Simulation summary

At the MACE-MPA-0 (machine-learned potential) level, AgCu<sub>2</sub>Al [I4/mmm] shows an elastic tensor component C<sub>44</sub> of 61.37 GPa and a Poisson's ratio (Voigt–Reuss–Hill average) of 0.355.
At the rVV10 level, BaIr<sub>2</sub>Sb<sub>2</sub> [I4/mmm] shows a cell volume per atom of 25.9 Å³ per atom.
According to r2SCAN, Cd<sub>3</sub>ZnS<sub>3</sub>Te [Pm] (remark: without LO-TO splitting) has a top zone-centre optical mode of 297 cm⁻¹.
At the PBEsol level, CsCuSe [Cmcm] ([100] axis strained uniaxially by -1.2%) shows a calculated energy gap of 1.47 eV.
At the rev-vdW-DF2 level, Zn2As [P4/nmm] shows an electronic DOS in a window of about ±0.2 eV centered on the Fermi energy of 0.324 states/eV per atom.
At the HSE06 level, RbLiTeCl6 [P312] shows a formation enthalpy of -1.23 eV per atom.
At the HSE06 level, Pb2CaSbBr2Cl [P4/mmm] (remark: without LO-TO splitting) shows a top zone-centre optical mode of 194 cm⁻¹.
According to N12, Ta<sub>3</sub>NbC<sub>2</sub> [Pm] has a calculated energy gap of 0.00 eV.
At the PBEsol level, Hg<sub>2</sub>STe [I-42d] shows a cell volume per atom of 29.6 Å³ per atom.
At the r2SCAN level, Cu<sub>2</sub>CdGeSe<sub>3</sub>Te [Cm] shows a lattice parameter a of 8.328 Å, a b lattice parameter of 8.298 Å, a length of lattice vector c of 6.977 Å, a density of 5.751 g/cm3, a mean nearest-neighbour (NN) spacing of 2.464 Å and a β angle of the conventional unit cell of 125.9 degrees.
According to TM, HfTa<sub>2</sub>Pt<sub>2</sub>S<sub>10</sub> [C2/m] (+1.5% biaxial strain parallel to (100), zero out-of-plane strain) has an electronic DOS in a window of about ±0.4 eV centered on the Fermi energy of 0.318 states/eV per atom.
According to PBEsol, Sr<sub>2</sub>GeSe<sub>4</sub> [P2<sub>1</sub>/m] (lattice fixed to that of Sr<sub>2</sub>GeS<sub>4</sub>) has a calculated E<sub>g</sub> (direct) of 0.963 eV. As measured, unstrained Sr2GeSe4 (Ama2) has a band gap of 2.0 eV (optical).
According to r2SCAN, SrYAgTe<sub>3</sub> [Cmcm] has a cell volume per atom of 31.3 Å³ per atom.
According to optB88-vdW, 1T-SnSe<sub>2</sub> [P-3m1] (+4.5% shear, axes [11-20] and [1-100]) has an elastic strain energy of 5.861 meV atom⁻¹ and a σ<sub>shear</sub> of 1.526 GPa.
At the TASK level, Sn2WS5Se [P3m1] shows an electronic DOS in a window of about ±0.2 eV centered on the Fermi energy of 0.184 states/eV per atom.
According to HSE06, CuInSSe [I212121] (-2.25% uniaxial strain along [001]) has a calculated E<sub>g</sub> (direct) of 1.037 eV, an elastic strain energy of 1.548 meV atom⁻¹ and a tension-positive uniaxial stress of -0.936 GPa. Experiment gives unstrained CuInSSe (alloy, I-42d) a band gap of 1.2 eV.